{"compound": "Nb₃In intermetallic", "space_group": "No. 123", "method": "hybrid DFT (HSE06)", "V/N [A^3/atom]": 18.7, "lab value": "Nb3In (Pm-3n): volume = 18.64 Å³/atom (diffraction)"}
{"compound": "Ta2Nb2Se3S3", "space_group": "Pm", "method": "HISS+SOC", "V/N [A^3/atom]": 19.0}
{"compound": "chalcopyrite zinc germanium nitride", "method": "hybrid DFT (HSE06)", "V/N [A^3/atom]": 11.4, "lab value": "ZnGeN2 (Pna21): volume = 11.40 Å³/atom (diffraction)"}
{"compound": "silver aluminum sulfide", "space_group": "No. 166", "method": "r²SCAN+D3(BJ)", "V/N [A^3/atom]": 19.3, "lab value": "AgAlS2 (P3m1): volume = 18.14 Å³/atom (diffraction)"}